Q: What does DFT (PBEsol) give for triclinic CuFeBr₂I₂ (space group P1, No. 1)?
A: The atomic volume is 31.3 Å³/atom.

Task: estimate the hybrid DFT (HSE06) result for monoclinic NiPd₂CuSn₄ (space group C2/m, No. 12) (+1.2% uniaxial strain along [001]).
Answer: atomic volume 19.0 Å³/atom

Q: What does hybrid DFT (HSE06) give for SnPd2Cu (space group P4/mmm)?
A: The atomic volume is 15.4 Å³/atom.

Task: estimate the DFT (r2SCAN) result for body-centered cubic Pb.
Answer: atomic volume 31.1 Å³/atom
In the lab, Pb (Fm-3m) shows a volume of 30.32 Å³/atom (diffraction).

Task: estimate the DFT (r2SCAN) result for monoclinic ordered Mg₀.₅Zn₀.₅O (space group Pm, No. 6).
Answer: atomic volume 11.8 Å³/atom

Q: What does DFT (r2SCAN) give for monoclinic IrAsO₄ (space group C2/c, No. 15)?
A: The atomic volume is 11.9 Å³/atom.

Task: estimate the DFT (r2SCAN) result for monoclinic Ta₂O₅ (space group C2/m, No. 12) (remark: doubtful: it relaxed to a cell whose proportions differ from the given one's by over 8%).
Answer: atomic volume 17.5 Å³/atom
Experimentally, Ta2O5 (Pmmm) has a volume of 12.73 Å³/atom (diffraction).

Task: estimate the DFT-LDA result for tetragonal MnCoIn (space group I4mm, No. 107).
Answer: atomic volume 13.7 Å³/atom

Q: What does MACE-MPA-0 (machine-learned potential) give for CuAg7 (space group Fm-3m) (-1% biaxial strain in the (100) plane)?
A: The atomic volume is 17.2 Å³/atom.

Q: What does hybrid DFT (HSE06) give for orthorhombic HfNiSi₂ (space group Pmn2₁, No. 31)?
A: The atomic volume is 14.0 Å³/atom.

Q: What does LDA+U give for cubic NbVF₆ (space group Fm3̄m, No. 225) (remark: not the ground state)?
A: The atomic volume is 15.7 Å³/atom.

Q: What does PET-OMat-S (machine-learned potential) give for V6MoFe (space group P4/mmm) (+1.6% biaxial strain in the (001) plane)?
A: The atomic volume is 13.5 Å³/atom.

Q: What does vdW-DF3-opt2 give for cubic Ba₂CaSeO₆ (space group Fm3̄m, No. 225)?
A: The atomic volume is 13.9 Å³/atom.

Task: estimate the SevenNet-0 (machine-learned potential) result for In6AlAs2Sb5 (space group Cm).
Answer: atomic volume 33.4 Å³/atom

Q: What does DFT (PBEsol) give for rhombohedral NiAg₆ (space group R3̄m, No. 166)?
A: The atomic volume is 15.8 Å³/atom.

Q: What does hybrid DFT (HSE06) give for orthorhombic Hf₂Nb₃RuN₆ (space group Amm2, No. 38)?
A: The atomic volume is 10.9 Å³/atom.